First-principles data

At the PBEsol level, famatinite Cu3SbS4 [#121] shows a density of states within about 0.4 eV of the Fermi energy of 0.322 states/eV per atom.
At the BLYP level, isoferroplatinum (FePt3) shows a density of states within about 0.4 eV of the Fermi energy of 1.088 states/eV per atom, a spin polarization near the Fermi level of -40.76 % and a highest spin moment of any atom of 3.176 Bohr magnetons. Measurements on it find an ordered moment of 3.3 μB (for Fe, neutron diffraction).
According to TPSS, Hf-site Zr (Zr_Hf) in hafnium titanium carbide (HfTi2C3) [#164] (site fraction 1/4) has a density of states within about 0.4 eV of the Fermi energy of 0.156 states/eV per atom.
At the PBE level, hafnium zirconium titanium silicide (HfZr2TiSi4) [#6] shows a density of states within about 0.4 eV of the Fermi energy of 0.350 states/eV per atom.
According to PBE, ScCoRh [Imma] has a density of states within about 0.4 eV of the Fermi energy of 1.075 states/eV per atom and a spin polarization near the Fermi level of -22.21 %.
According to PBEsol, C-site P (P_C) (site 2 of 2) in tantalum niobium carbide (TaNbC) [#8] (with 16.7% phosphorus) has a density of states within about 0.4 eV of the Fermi energy of 0.399 states/eV per atom.
At the LDA level, a neutral La vacancy (V_La) in La-Pb compound LaPb3 [#123] (+1% biaxial strain in the (001) plane, 32-atom supercell) shows a density of states within about 0.4 eV of the Fermi energy of 0.569 states/eV per atom.
According to PBEsol, molybdenum cobalt boride (MoCoB) [#189] has a density of states within about 0.4 eV of the Fermi energy of 0.835 states/eV per atom, a spin polarization near the Fermi level of -3.80 % and a highest spin moment of any atom of 0.152 Bohr magnetons.
At the PBE level, ZrTiNbN3 [I4mm] shows a density of states within about 0.4 eV of the Fermi energy of 0.407 states/eV per atom.
At the PBEsol level, Ta-site Zr (Zr_Ta) in C1 N2 Nb1 Ta2 [#38] (with 8.33% zirconium) shows a density of states within about 0.4 eV of the Fermi energy of 0.266 states/eV per atom.
At the r²SCAN level, a neutral N vacancy (V_N) (next to 4 Hf and 2 Ti) in ordered Hf0.5Ti0.5N [#123] (32 atoms per supercell) shows a density of states within about 0.4 eV of the Fermi energy of 0.417 states/eV per atom.
At the optB88-vdW level, a neutral Se vacancy (V_Se) in Nb1 S2 Se2 W1 [#187] (24 atoms per supercell) shows a density of states within about 0.4 eV of the Fermi energy of 0.381 states/eV per atom.
At the LDA (VWN) level, A15 Nb3Al [Pm-3n] shows a density of states within about 0.4 eV of the Fermi energy of 1.270 states/eV per atom.
According to PBEsol, R8 Ge has a density of states within about 0.4 eV of the Fermi energy of 0.144 states/eV per atom.
At the LDA level, a neutral Fe vacancy (V_Fe) in As1 Ca1 Fe2 P1 [#107] (25 atoms per supercell) shows a density of states within about 0.4 eV of the Fermi energy of 0.652 states/eV per atom.
At the SCAN level, W shows a density of states within about 0.4 eV of the Fermi energy of 0.438 states/eV per atom.
According to r2SCAN+rVV10, VCo2Al [Fm-3m] has a density of states within about 0.4 eV of the Fermi energy of 0.361 states/eV per atom and a highest spin moment of any atom of 1.125 Bohr magnetons. As measured, it has an ordered moment of 0.92 μB (for Co).
At the PBEsol level, the Mn-Fe-Co compound Mn3Fe3Co2 [#115] (remark: doubtful) shows a density of states within about 0.4 eV of the Fermi energy of 1.084 states/eV per atom, a spin polarization near the Fermi level of 26.92 % and a highest spin moment of any atom of 2.505 Bohr magnetons.
At the r²SCAN level, Sr-site La (La_Sr) in strontium hafnium ruthenium oxide (Sr2HfRuO6) [#12] (site fraction 1/8) shows a density of states within about 0.4 eV of the Fermi energy of 0.245 states/eV per atom, a spin polarization near the Fermi level of -98.13 %, a net spin magnetization integrated over the cell of 7 Bohr magnetons and a highest spin moment of any atom of 1.049 Bohr magnetons.
At the PW91 level, a neutral S vacancy (V_S) in hafnium sulfide (Hf2S) [#194] (24 atoms per supercell) shows a density of states within about 0.4 eV of the Fermi energy of 0.472 states/eV per atom.
At the r²SCAN level, Ca-site Hf (Hf_Ca) in B2 CaTl (with 3.12% hafnium) shows a density of states within about 0.4 eV of the Fermi energy of 0.479 states/eV per atom.
According to PBEsol, the Re-Ru compound ReRu [#156] has a density of states within about 0.4 eV of the Fermi energy of 0.753 states/eV per atom.
At the AM05 level, cobalt ruthenium nickel silicide (CoRuNi3Si10) [#44] shows a density of states within about 0.4 eV of the Fermi energy of 0.228 states/eV per atom.
According to vdW-DF-C09, P-site S (S_P) in tungsten phosphide (WP) [#187] (with 5.56% sulfur) has a density of states within about 0.4 eV of the Fermi energy of 0.363 states/eV per atom.